compound	space group	system	functional	result	lab value
MnCoNi	P3m1	-	PBE	a 3.994 Å; unit-cell edge length c 2.447 Å; ρ$_{calc}$ 8.478 g/cm³; ⟨d$_{NN}$⟩ 2.410 Å	-
GaAl3Sb4	R3m	-	PBE	a 4.405 Å; unit-cell edge length c 43.12 Å; ρ$_{calc}$ 4.383 g/cm³; ⟨d$_{NN}$⟩ 2.696 Å; d$_{min}$(Ga–first shell) 2.692 Å; maximum first-shell Ga–neighbour separation r$_{max}$ 2.696 Å	-
ScAuGe	F$\bar{4}$3m	-	PBE	a 6.284 Å; ρ$_{calc}$ 8.419 g/cm³; ⟨d$_{NN}$⟩ 2.721 Å	-
2H-WSe$_{2}$	-	+1.2% (0001) biaxial strain	PBE+D3(BJ)	a 3.317 Å; unit-cell edge length c 12.71 Å; ρ$_{calc}$ 9.371 g/cm³; ⟨d$_{NN}$⟩ 2.541 Å; d$_{min}$(Se–first shell) 2.541 Å; maximum first-shell Se–neighbour separation r$_{max}$ 2.541 Å	unstrained WSe2 (2H, P63/mmc): a = 3.282, c = 12.937 Å, density 9.35 g/cm³
HfZrTiN3	I4mm	-	PBEsol	a 3.140 Å; unit-cell edge length c 13.32 Å; ρ$_{calc}$ 9.091 g/cm³; ⟨d$_{NN}$⟩ 2.170 Å; d$_{min}$(Hf–first shell) 2.120 Å; maximum first-shell Hf–neighbour separation r$_{max}$ 2.281 Å	-
As$_{3}$Se$_{2}$S	P$\bar{3}$m1	pressurized to 15 GPa	PBEsol	a 3.948 Å; unit-cell edge length c 7.541 Å; ρ$_{calc}$ 6.767 g/cm³; ⟨d$_{NN}$⟩ 2.589 Å; d$_{min}$(S–first shell) 2.549 Å; maximum first-shell S–neighbour separation r$_{max}$ 2.549 Å	-
CaZn$_{2}$P$_{2}$	P$\bar{3}$m1	-	PBEsol	a 3.986 Å; unit-cell edge length c 6.733 Å; ρ$_{calc}$ 4.171 g/cm³; ⟨d$_{NN}$⟩ 2.506 Å; d$_{min}$(Ca–first shell) 2.898 Å; maximum first-shell Ca–neighbour separation r$_{max}$ 2.898 Å	a = 4.038, c = 6.836 Å (diffraction)
MnS	Cmc2$_{1}$	-1.5% [100] uniaxial strain	PBEsol	a 3.762 Å; unit-cell parameter b 6.450 Å; unit-cell edge length c 6.359 Å; ρ$_{calc}$ 3.744 g/cm³; ⟨d$_{NN}$⟩ 2.313 Å; d$_{min}$(S–first shell) 2.313 Å	unstrained MnS (Fm-3m): density 4.04 g/cm³ (293 K)